DFT results

1. Si, rhodium interstitial, lowest-energy configuration for each charge state: HSE06 elastic dipole P at charge +1, Fermi level at the valence band maximum, with P$_{ij}$ = P δ$_{ij}$ (positive for expansion of the host) 3.1 eV
2. polar Pca2₁ orthorhombic ZrO$_{2}$, coherent (nucleation-free) switching through Pbcm, oxygen shifting across the cation planes, (111) film, +2% biaxial strain: r2SCAN+rVV10 mean anion displacement relative to the cations 0.752 Å, effective anion charge averaged over the switching path -2.03 e
3. oxidative addition reaction RhCl3 + SiH4 → RhH(SiH3)Cl3 in the gas phase: ωB97X-D3(BJ) (remark: a ground state's spin is unsure; a species has a lower, rearranged form; the bond is only partly broken in the product) silicon–hydrogen distance across the broken bond in the product 1.88 Å, Mayer bond order (MBO) of the cleaved Si–H bond in the product 0.29, r(Rh–Si) for the bond formed in the product 2.21 Å, Mayer bond order of the product's new rhodium–silicon bond 0.86, r(Rh–H) for the bond formed in the product 1.54 Å, Mayer bond order of the product's new rhodium–hydrogen bond 0.64
4. Sn (single atom) / free-standing pristine 1L 1H-MoS$_{2}$: r2SCAN+rVV10 (remark: not checked against measurements; assumes that the spin changes freely) activation energy for penetration of the sheet from the site where it lands 6.22 eV
5. the gas-phase dissociative ionization e⁻ + Hf(vinyl)(OMe)3 → Hf(OMe)3⁺ + C2H3 + 2 e⁻: ωB97M-V//ωB97X-D3(BJ) (remark: not checked against measurements) thermodynamic threshold energy at 0 K 9.72 eV
6. the gas-phase ion-pair formation e⁻ + AlBr3(CO) → AlBr2(CO)⁺ + Br⁻ + e⁻: B2GP-PLYP-D3(BJ)//ωB97X-D3(BJ) (remark: not checked against measurements) thermodynamic threshold energy at 0 K 7.91 eV
7. NiSi$_{2}$ (Fm$\bar{3}$m), (311) face, outer planes as cut: Si/Ni/Si/Si at depths of 0.0/0.4/0.8/1.6 Å: RPBE//rev-vdW-DF2 (remark: not checked against measurements) work function Φ 4.8 eV [lab value: NiSi2 (Fm-3m): work function 5.03 eV]
8. magnesium and titanium co-doped AlN, hexagonal BN-like polymorph with planarity enforced, 8.33% and 8.33% of cation sites respectively, fully relaxed Al$_{40}$Mg$_{4}$Ti$_{4}$N$_{48}$ supercell, one special quasi-random structure: r2SCAN+rVV10 effective coordination number around Al 4.7, average bond length l$_{av}$ of Al 1.950 Å, effective coordination number around Mg 4.9, average bond length l$_{av}$ of Mg 2.067 Å, effective coordination number around Ti 4.8, average bond length l$_{av}$ of Ti 1.977 Å
9. amorphous In-Ga-Zn oxide (In:Ga:Zn = 1:1:2), O atom (bonded to 1 In and 3 Zn at 1.93 to 2.11 Å), defect-free, quenched sample 2: LAK on r2SCAN geometries (remark: such values missed their lab check; a learned potential made the glass) NQCC C_Q for ¹⁷O 2.19 MHz
10. Cu3Au-type HfRh$_{3}$: PBEsol a-axis lattice constant 3.8951 Å [lab value: a = 3.912 Å (experimental value quoted from earlier work)]
11. monoclinic (P21/c) Hf$_{0.5}$Zr$_{0.5}$O$_{2}$ with Ta on 3.12% of cation sites and N on 1.56% of anion sites, fully relaxed Zr$_{16}$Hf$_{15}$TaO$_{63}$N supercell, one special quasi-random structure: HSE06 (remark: not checked against measurements) pseudocubic short-axis length 5.135 Å, intermediate pseudocubic lattice parameter 5.180 Å, longest edge of the pseudocubic cell 5.312 Å
12. Al at the Σ5 symmetric tilt grain boundary on the (310) plane with [001] tilt axis in fcc Rh, one segregated atom for every 0.91 nm² of boundary: r2SCAN (remark: only its sign was checked against measurements) Rice-Wang strengthening energy per solute atom (positive = strengthening, negative = embrittling), solute left at its as-cleaved site 0.09 eV, ΔW$_{sep}$ (solute at its as-cleaved surface site) 0.02 J m-2
13. amorphous InGaZnO4, O atom (bonded to 3 Ga; 3.10 Å from the defect) at interstitial H (charge -1; as H on metal; nearest metals Ga at 1.8 Å, In at 2.0 Å, Ga at 2.9 Å, In at 2.9 Å and In at 3.0 Å): HSE06 on r2SCAN geometries (remark: such values missed their lab check; a learned potential made the glass; usually not the lowest form at this charge) NQCC C_Q for ¹⁷O 3.79 MHz
14. amorphous oxide with a metal composition of In:Ga:Zn = 5:1:6, Zn atom (bonded to 4 O; 3.33 Å from the defect) at an O vacancy holding two H (charge +2; as one H on metal and a hydroxyl; the missing O was bonded to 1 In, 1 Ga and 1 Zn; nearest metals Zn at 1.7 Å, Ga at 2.0 Å, In at 2.8 Å, Zn at 3.3 Å and Zn at 3.3 Å): HSE06 on r2SCAN geometries (remark: such values missed their lab check; a learned potential made the glass) ⁶⁷Zn quadrupole coupling constant (C_Q) 23.6 MHz
15. amorphous Al2O3 with 7.2 OH per nm², Al atom (bonded to O and 2 C, and to O of the surface) of intact adsorbed AlMe2(OiPr), coverage 0.90 per nm²: HSE06 ΔSCF on r2SCAN+rVV10 geometries (remark: not checked against measurements; one small patch, and a learned potential made the glass; the surface is metastable, as it has a lower form; a bond of the surface opens) Al 2p3/2 core-electron binding energy shift (ΔCEBE) from Al attached to O and 2 C in gaseous (CH3)2AlOCH(CH3)2 -0.85 eV
16. (0001) facet of LaF$_{3}$, ligand transfer F* + BCl3 → Cl* + BFCl2, which hands Cl to a top La atom (originally bonded to 9 F), 1.33 nm² surface cell: transition-state theory on r2SCAN+rVV10 (remark: this method missed its lab check on barriers; the products lie above the transition state) log10 of the rate constant (s⁻¹) from the adsorbed state at 150 °C 8.0, log10 of the rate constant (s⁻¹) from the adsorbed state at 250 °C 8.9, log10 of the rate constant (s⁻¹) from the adsorbed state at 350 °C 9.5
17. breakdown of CH$_{2}$CHCHCO already adsorbed on iridium (211) into CH$_{2}$CHCH* and CO*: rev-vdW-DF2 (remark: this method missed its lab check; the saddle is mainly another motion than the bond's breaking) forward barrier E$_{a}$,fwd, referenced to the adsorbed reactant 0.25 eV, apparent activation energy relative to the gas-phase reactant -3.29 eV
18. Ta_4 cluster on the clean AlN(10$\bar{1}$0) surface, most stable configuration found, no reaction with the surface: PBEsol (remark: the same calculation in r2SCAN+rVV10 missed its lab check; the flat form isn't level) energy per atom relative to the bulk metal 2.17 eV, E$_{b}$ = (E$_{slab}$ + n E$_{atom}$ − E$_{cluster}$/slab)/n 6.76 eV
19. dissociation of adsorbed SiF2I2 into SiFI2* and F* on Si-terminated NbSi2(10-12): optB88-vdW//rev-vdW-DF2 (remark: the same calculation in rev-vdW-DF2 missed its lab check; a lower path, on which other bonds change too, may exist; DFT didn't follow the whole path) forward barrier E$_{a}$,fwd, referenced to the adsorbed reactant 0.64 eV, apparent activation energy relative to the gas-phase reactant 0.04 eV
20. gaseous GaMe2(NEtMe), name: (ethylmethylamido)dimethylgallium: ωB97M-V without VV10//ωB97X-D3(BJ) (remark: not checked against measurements) isotropic static electronic polarizability 15.3 Å3
21. RuAl (Pm-3m), free-standing 1.9 nm thick (110) film, 9 atomic layers: r2SCAN (remark: magnetic here, unlike the bulk, perhaps spuriously; functionals differ widely on its moments) DOS at E$_{F}$ 0.796 states/(eV atom)
22. the reaction Ti(CH3)2(Cp)* → Ti(CH3)(Cp)* + CH3* on Si-terminated C49-TiSi2(021) (axes a < c < b): harmonic transition-state theory on rev-vdW-DF2 (remark: this method missed its lab check on barriers) log10(k$_{f}$/s⁻¹) at 200 °C 5.5, log10(k$_{f}$/s⁻¹) at 300 °C 6.7, log10(k$_{f}$/s⁻¹) at 400 °C 7.5, log10(k$_{rev}$/s⁻¹) at 300 °C, per site at unit coverages -3.7
23. MgO (Fm-3m), C on O's site, charge -1, spin 1/2, about D3d symmetry, nucleus: O with 6 Mg at 2.07 to 2.17 Å, 3.02 Å from the atom with the most spin, mean of 6 alike: r2SCAN on HSE06 geometries (remark: in a test radical the isotropic part was over 25% off the all-electron value) isotropic ¹⁷O hyperfine constant A$_{iso}$ -14.7 MHz, oxygen-17 anisotropic hyperfine constant b, defined by A∥ = a + 2b -4.12 MHz
24. rutile TiO$_{2}$, (101) film clamped to the lattice of SnO2, space group Pc, the ideal rutile cell's axes, single domain at 0 K and fixed strain: LDA (remark: the same calculation in r2SCAN+rVV10 missed its lab check; the cell is polar, so this may be a frozen ferroelectric's response; undoped rutile TiO2 comes out much too soft) ⟨ε$_{s}$⟩ 99.9, static dielectric constant perpendicular to the film 191, static κ along the a axis 94.2, b-axis static dielectric constant 60.4, static dielectric constant along c 145